DFT results

crystal & space group & system & theory & remark & result & measured \\
\hline
TaSiAs & P4/nmm & (100) surface, 8.7 Å film & rVV10 & doubtful: it includes the strain energy of another functional's geometry & specific surface energy 2.0 J/m2 & - \\
(110) rock salt zirconium mononitride surface & Fm$\bar{3}$m, No. 225 & film thickness 9.7 Å & DFT (PBEsol) & - & electron work function 2.8 eV & ZrN (Fm-3m): work function = 3.9 eV \\
rhombohedral perovskite lanthanum aluminum oxide & - & N replacing O ($\mathrm{N_{O}}$), 8.33% N-doped & DFT-LDA & - & a 5.311 Å; unit cell dimension c 13.05 Å; ⟨d⟩ from the doped site to its 2 NNs 1.919 Å; relative change in mean atomic volume 0.728 % & - \\
SnGeSSe & Pm & sheet, 2 layers & HSE06 hybrid DFT & - & calculated minimum direct band gap 1.642 eV & - \\
S2 Se2 Ta1 W1 & P3m1, No. 156 & neutral S interstitial ($\mathrm{S_{i}}$), 24-atom host supercell & r2SCAN meta-GGA & - & DOS near E$_{F}$ (about ±0.4 eV) 0.280 states/eV per atom & - \\
Ba1 O5 Pb1 S1 & Cm, No. 8 & - & DFT (PBEsol) & - & electron effective mass m* 0.79 m_0 & - \\
Ge1 Si3 Ti4 & P2/m, No. 10 & neutral Ge-on-Si antisite defect ($\mathrm{Ge_{Si}}$) (next to 2 Ge, 2 Si and 8 Ti), 32-atom host supercell & DFT (PBE) & - & average outward relaxation of the first-neighbor shell around the defect 0.031 Å; largest displacement magnitude among host-lattice atoms 0.092 Å & - \\
Ge1 Se6 Sn2 & C2/m, No. 12 & - & PBE+D3(BJ) & - & average interlayer spacing 5.946 Å & - \\
β-Si3N4 & P63/m & (0001) surface, 7.2 Å film & DFT-LDA & - & ionization potential (IP) 6.0 eV & - \\
MnPtSeS3 & - & sheet & DFT-LDA & doubtful & ionization potential (IP) 6.3 eV & - \\
(010) dicalcium stannate surface & Pbam, No. 55 & film thickness 9.7 Å & DFT (PBEsol) & - & ionization potential (IP) 5.2 eV & - \\
SrCaHfGeO6 & F-43m & - & DFT (PBE) & - & harmonic mean of the directional hole effective masses 1.209 m_0 & - \\
cadmium thiochromite thiospinel & - & - & PET-OMat-S (machine-learned potential) & - & cell volume per atom 20 Å³/atom & volume = 19.05 Å³/atom (diffraction) \\
Al2NP & R3m & - & DFT (PBEsol) & - & frequency of the lowest Γ-point optical mode (negative values denote imaginary frequencies) 146.9 1/cm & - \\
WC-type molybdenum mononitride & - & W replacing Mo ($\mathrm{W_{Mo}}$), 25% W-doped & r2SCAN meta-GGA & - & DOS near E$_{F}$ (about ±0.4 eV) 0.535 states/eV per atom & - \\
Ni1 Ru3 Si8 & Pm$\bar{3}$m, No. 221 & - & optB88-vdW & doubtful & DOS near E$_{F}$ (about ±0.4 eV) 0.496 states/eV per atom & - \\